Computed values

BeHgS2 (P-4m2) (-2.25% uniaxial strain along [001]) was studied in vdW-DF3-opt2, where its average volume per atom equals 19 Å³/atom.
AlGaSeS (Pm) was studied in BLYP+D3(BJ), where its average volume per atom equals 23 Å³/atom.
Rb2LiIrBr6 (P-3m1) ((11-20) biaxial strain, ε = +2.4%) was studied in rev-vdW-DF2, where its average volume per atom equals 31 Å³/atom.
Within HSE06+D3(BJ), Sr2SnI6 (C2/m) ((001) biaxial strain, ε = +3%) is found to have an average volume per atom of 43 Å³/atom.
Within PBEsol, Rb2Pt (Fm-3m) (remark: doubtful: two programs disagree under PBEsol) is found to have an average volume per atom of 39 Å³/atom.
Y3Ir2Pd (P4/mmm) was studied in r2SCAN, where its average volume per atom equals 20 Å³/atom.
Within PET-OMAD-S (machine-learned potential), L21 InLaAg2 is found to have an average volume per atom of 23 Å³/atom. Experiment gives it a volume of 22.90 Å³/atom (diffraction).
BiAsO4 (I41/a) was studied in HSE06, where its average volume per atom equals 13 Å³/atom. Experimentally, BiAsO4 (I41/a) has a volume of 12.58 Å³/atom (diffraction).